Calculated properties

| crystal | space group | case | experiment | functional | remark | result |
|---|---|---|---|---|---|---|
| Ca5 In1 Si2 | No. 69 | - | - | DFT (PBEsol) | - | density of states within about 0.4 eV of the Fermi level 0.620 states/eV per atom |
| L12 PtNi3 | Pm-3m | Ta substituting for Ni, 1 in 24 | - | DFT (PBEsol) | - | density of states within about 0.4 eV of the Fermi level 1.499 states/eV per atom; spin polarisation near the Fermi level -41.86 %; net spin moment of the cell 14.51 μB; largest spin moment on one atom 0.687 μB |
| TiPt3Si3Ge | Pm | neutral Ge-on-Si antisite (next to 5 Pt, 2 Si and 1 Ti), 32-atom cell | - | HSE12s | - | density of states within about 0.4 eV of the Fermi level 0.364 states/eV per atom |
| Hf1 N2 W3 | No. 99 | substitutional C impurity at the N site (next to 4 Hf and 2 W), 1 in 8 | - | hybrid DFT (HSE06) | - | density of states within about 0.4 eV of the Fermi level 0.239 states/eV per atom |
| auricupride (AuCu₃) | - | substitutional Re impurity at the Au site, 1 in 8 | - | DFT (LDA) | - | density of states within about 0.4 eV of the Fermi level 0.373 states/eV per atom |
| Al1 Hf4 Ni1 | No. 124 | neutral Hf vacancy defect, 24-atom cell | - | r2SCAN+rVV10 | - | density of states within about 0.4 eV of the Fermi level 0.964 states/eV per atom |
| Bi3 C2 Sc6 | No. 139 | - | - | r2SCAN+SOC | - | density of states within about 0.4 eV of the Fermi level 0.347 states/eV per atom |
| Au1 Nb1 Pd14 | No. 123 | neutral Au-on-Pd antisite defect (site 2 of 5), 32-atom cell | - | MS1 | - | density of states within about 0.4 eV of the Fermi level 1.041 states/eV per atom |
| Hf3 N1 Zr1 | No. 221 | - | - | WC | - | density of states within about 0.4 eV of the Fermi level 0.845 states/eV per atom |
| Au1 Bi2 Pd3 Sb6 | No. 148 | - | - | DFT (PBEsol) | - | density of states within about 0.4 eV of the Fermi level 0.409 states/eV per atom |
| As4 Ga6 N1 Sb1 | No. 8 | neutral Ga vacancy defect (site 3 of 6), 36-atom cell | - | r2SCAN+SOC | - | density of states within about 0.4 eV of the Fermi level 0.113 states/eV per atom |
| ordered Ba₀.₇₅Sr₀.₂₅Au | No. 229 | - | - | DFT (PBEsol) | - | density of states within about 0.4 eV of the Fermi level 0.708 states/eV per atom |
| K8 Na3 Tl13 | No. 166 | neutral K self-interstitial, 24-atom cell | - | hybrid DFT (HSE06) | doubtful: the average over energy may be far from the value at the Fermi level itself, and can even change the other way | density of states within about 0.4 eV of the Fermi level 0.257 states/eV per atom |
| Ag1 As3 La2 Rh4 | No. 115 | neutral Ag-on-La antisite defect, 30-atom cell | - | SCAN+rVV10 | - | density of states within about 0.4 eV of the Fermi level 0.494 states/eV per atom |
| Ag1 In2 Mn1 S3 Se1 | No. 8 | - | - | DFT (PBEsol) | - | density of states within about 0.4 eV of the Fermi level 0.306 states/eV per atom; spin polarisation near the Fermi level -55.60 %; largest spin moment on one atom 3.749 μB; energy of mixing from MnAgIn2Se4 and MnAgIn2S4 in the I-42m structure 1.091 meV/atom |
| La6 P5 S1 | No. 12 | neutral P vacancy defect (site 3 of 3), 36-atom cell | - | DFT (PBEsol) | - | density of states within about 0.4 eV of the Fermi level 0.349 states/eV per atom |
| Ce1 Cu1 Ge1 | No. 194 | - | ordered moment = 1.11 μB (for Ce, 1.5 K, neutron powder diffraction) | DFT (PBEsol) | - | density of states within about 0.4 eV of the Fermi level 2.840 states/eV per atom; spin polarisation near the Fermi level 55.97 %; largest spin moment on one atom 0.681 μB |
| Ag1 Au2 Ga2 Sc1 | No. 164 | substitutional Zr impurity at the Sc site, 1 in 6 | - | r2SCAN+SOC | - | density of states within about 0.4 eV of the Fermi level 0.426 states/eV per atom |
| Bi2 Ga1 Y6 | No. 157 | substitutional La impurity at the Y site (11-fold site), 1 in 18 | - | DFT (PBEsol) | - | density of states within about 0.4 eV of the Fermi level 1.352 states/eV per atom |
| Sc2PBi | R-3m | Hf substituting for Sc, 1 in 14 | - | DFT (r2SCAN) | - | density of states within about 0.4 eV of the Fermi level 0.358 states/eV per atom |
| Ba5 La3 S8 | No. 166 | substitutional Br impurity at the S site (next to 4 Ba and 2 La), 1 in 16 | - | DFT (PBEsol) | - | density of states within about 0.4 eV of the Fermi level 0.390 states/eV per atom |
| B4 Mn1 Y1 | No. 55 | - | - | hybrid DFT (HSE06) | - | density of states within about 0.4 eV of the Fermi level 0.176 states/eV per atom; spin polarisation near the Fermi level 23.12 %; largest spin moment on one atom 2.514 μB |
| Ca1 Ga6 Ni2 Pd2 | No. 38 | - | - | DFT (PBEsol) | - | density of states within about 0.4 eV of the Fermi level 0.378 states/eV per atom; highest zone-centre vibration of the computed cell 230.5 cm⁻¹; energy of mixing from CaPd4Ga6 and CaNi4Ga6 in the P-6m2 structure -5.255 meV/atom |
| Ti4NbMo3C4 | R3m | neutral Ti-on-Mo antisite, 24-atom cell | - | OFR2 | - | density of states within about 0.4 eV of the Fermi level 0.772 states/eV per atom |